Task: estimate the TPSS result for Cd3S2Se (space group Cm) (-2.25% biaxial strain in the (100) plane).
Answer: direction-averaged hole mass m$_{h}$ (harmonic mean) 0.330 m0

Task: estimate the PBE result for SnSiGe2O8 (space group P-1) (+0.5% biaxial strain in the (001) plane).
Answer: direction-averaged hole mass m$_{h}$ (harmonic mean) 1.417 m0, energy difference ΔE with respect to the unstrained lattice 0.484 meV atom⁻¹ and average in-plane normal stress (+ tensile, − compressive) 1.815 GPa

Q: What does PBEsol give for MoSSeTe$_{2}$W (space group P3m1) (+1.5% biaxial strain in the (0001) plane, other dimensions held)?
A: The direction-averaged hole mass m$_{h}$ (harmonic mean) is 0.876 m0.

Task: estimate the PBE result for SnSi5C6 (space group P3m1).
Answer: direction-averaged hole mass m$_{h}$ (harmonic mean) 0.619 m0

Task: estimate the vdW-DF2 result for Ga4TeSeS2 (space group P3m1) (+0.8% biaxial strain in the (0001) plane) (remark: doubtful: the gap is so narrow that the bands may be inverted).
Answer: direction-averaged hole mass m$_{h}$ (harmonic mean) 0.244 m0

Task: estimate the PW91 result for KScTi2O6 (space group Amm2).
Answer: direction-averaged hole mass m$_{h}$ (harmonic mean) 1.614 m0

Q: What does LDA give for O$_{2}$SnSr (space group P4mm) (remark: doubtful: it relaxed to a cell whose proportions differ from the given one's by over 8%)?
A: The direction-averaged hole mass m$_{h}$ (harmonic mean) is 0.598 m0, the C$_{11}$ is 115.7 GPa, the C$_{12}$ is 128.2 GPa, the C$_{13}$ is 56.59 GPa, the C$_{33}$ is 50.85 GPa and the C$_{44}$ is 37.14 GPa.

Task: estimate the PBE result for CdO$_{4}$Sc$_{2}$ (space group Fd$\bar{3}$m) (remark: doubtful).
Answer: direction-averaged hole mass m$_{h}$ (harmonic mean) 0.866 m0

Q: What does LDA give for WS2 (space group P63/mmc) (+3.6% biaxial strain in the (0001) plane, other dimensions held)?
A: The direction-averaged hole mass m$_{h}$ (harmonic mean) is 0.560 m0.
In the lab, WS2 (single-layer 2H, P63/mmc) shows a hole mass of 0.45 m_e (monolayer, doped, 85 K, ARPES).

Task: estimate the r²SCAN result for InGaN2 (space group P3m1) (+3.6% shear strain between [0001] and [1-100]).
Answer: direction-averaged hole mass m$_{h}$ (harmonic mean) 0.239 m0, energy difference ΔE with respect to the unstrained lattice 3.458 meV atom⁻¹ and shear stress 2.258 GPa

Task: estimate the LDA result for AlAsGa$_{5}$P$_{5}$ (space group Cm) (+1% biaxial strain in the (001) plane).
Answer: direction-averaged hole mass m$_{h}$ (harmonic mean) 0.222 m0, energy difference ΔE with respect to the unstrained lattice 1.874 meV atom⁻¹ and average in-plane normal stress (+ tensile, − compressive) 1.558 GPa

Q: What does PBE give for Pb2AlTaO6 (space group P4/mmm)?
A: The direction-averaged hole mass m$_{h}$ (harmonic mean) is 0.504 m0, the modulus of rigidity (Hill average) is 102.0 GPa, the Hill Young's modulus E$_{H}$ is 256.0 GPa, the C$_{11}$ is 326.5 GPa and the C$_{12}$ is 106.0 GPa.

Q: What does WC give for CdMgSSe (space group R3m)?
A: The direction-averaged hole mass m$_{h}$ (harmonic mean) is 0.390 m0.

Q: What does mBJ give for HgSe$_{6}$Zn$_{5}$ (space group Pm) (+2% biaxial strain in the (001) plane)?
A: The direction-averaged hole mass m$_{h}$ (harmonic mean) is 0.454 m0.

Task: estimate the PBEsol result for 4H-SiC (space group P63mc) (+2% biaxial strain in the (11-20) plane, other dimensions held).
Answer: direction-averaged hole mass m$_{h}$ (harmonic mean) 0.655 m0, energy difference ΔE with respect to the unstrained lattice 14.28 meV atom⁻¹ and average in-plane normal stress (+ tensile, − compressive) 10.72 GPa
When unstrained SiC (4H, P63mc) is measured, the hole mass is 1 m_e (300 K).

Q: What does r²SCAN give for CdHg$_{2}$S$_{5}$Zn$_{2}$ (space group Imm2) (+0.75% biaxial strain in the (010) plane)?
A: The direction-averaged hole mass m$_{h}$ (harmonic mean) is 0.306 m0, the energy difference ΔE with respect to the unstrained lattice is 0.712 meV atom⁻¹ and the average in-plane normal stress (+ tensile, − compressive) is 0.739 GPa.

Task: estimate the PBE result for Ge$_{2}$HfO$_{8}$Zr (space group I$\bar{4}$) (remark: doubtful).
Answer: direction-averaged hole mass m$_{h}$ (harmonic mean) 1.481 m0

Q: What does LDA give for Sc$_{6}$Se$_{2}$Te$_{7}$ (space group C2/m)?
A: The direction-averaged hole mass m$_{h}$ (harmonic mean) is 0.246 m0.

Q: What does PBEsol+D3 give for ordered KCl$_{0.2}$Br$_{0.8}$ (space group I4/mmm)?
A: The direction-averaged hole mass m$_{h}$ (harmonic mean) is 1.429 m0, the modulus of rigidity (Hill average) is 8.20 GPa, the Hill Young's modulus E$_{H}$ is 20.94 GPa, the C$_{11}$ is 26.04 GPa and the C$_{12}$ is 16.19 GPa.

Q: What does LDA give for GaInN$_{6}$Sc$_{2}$Y$_{2}$ (space group C2)?
A: The direction-averaged hole mass m$_{h}$ (harmonic mean) is 0.616 m0.

Q: What does PBE+D3(BJ) give for Cl$_{8}$HfSn (space group P2) (-4.5% uniaxial strain along [100]) (remark: doubtful)?
A: The direction-averaged hole mass m$_{h}$ (harmonic mean) is 1.939 m0.

Q: What does r²SCAN give for Na2InScF6 (space group Fm-3m)?
A: The direction-averaged hole mass m$_{h}$ (harmonic mean) is 1.015 m0.

Task: estimate the r²SCAN result for CdGeMgO$_{6}$Sn (space group R3) (+2% uniaxial strain along [1-100], other dimensions held).
Answer: direction-averaged hole mass m$_{h}$ (harmonic mean) 1.979 m0

Task: estimate the PBE result for ordered Hg$_{0.25}$Zn$_{0.75}$S (space group P3m1) (+1.5% biaxial strain in the (0001) plane, other dimensions held).
Answer: direction-averaged hole mass m$_{h}$ (harmonic mean) 0.378 m0, energy difference ΔE with respect to the unstrained lattice 3.933 meV atom⁻¹ and average in-plane normal stress (+ tensile, − compressive) 2.020 GPa

Task: estimate the PBEsol result for ordered Ge$_{2.5}$Si$_{0.5}$N$_{4}$ (space group I$\bar{4}$) (+1.2% biaxial strain in the (001) plane) (remark: doubtful).
Answer: direction-averaged hole mass m$_{h}$ (harmonic mean) 1.429 m0

Q: What does r²SCAN give for Cd5ZnSSe5 (space group Cm) (+2.4% uniaxial strain along [010], other dimensions held)?
A: The direction-averaged hole mass m$_{h}$ (harmonic mean) is 0.284 m0, the energy difference ΔE with respect to the unstrained lattice is 3.418 meV atom⁻¹ and the uniaxial stress (tension positive) is 1.891 GPa.

Task: estimate the WC result for Y2ZrO5 (space group C2/c) (remark: doubtful).
Answer: direction-averaged hole mass m$_{h}$ (harmonic mean) 1.267 m0

Q: What does PBE give for HfN$_{8}$Si$_{5}$ (space group Pm)?
A: The direction-averaged hole mass m$_{h}$ (harmonic mean) is 1.189 m0.

Task: estimate the LDA result for AlGa4BN6 (space group P3m1).
Answer: direction-averaged hole mass m$_{h}$ (harmonic mean) 0.562 m0

Task: estimate the PBE result for S$_{3}$Sr$_{2}$Zn (space group Pnma) (+2.4% biaxial strain in the (001) plane).
Answer: direction-averaged hole mass m$_{h}$ (harmonic mean) 0.636 m0, energy difference ΔE with respect to the unstrained lattice 6.524 meV atom⁻¹ and average in-plane normal stress (+ tensile, − compressive) 1.787 GPa

Task: estimate the PBEsol result for Li2ScYS4 (space group C2/m) (on the lattice of Li2ScBiS4).
Answer: direction-averaged hole mass m$_{h}$ (harmonic mean) 0.923 m0

Task: estimate the PBE+D3 result for PbSnO2 (space group P4mm) (-1% uniaxial strain along [001]).
Answer: direction-averaged hole mass m$_{h}$ (harmonic mean) 2.272 m0, energy difference ΔE with respect to the unstrained lattice 0.123 meV atom⁻¹ and uniaxial stress (tension positive) -0.253 GPa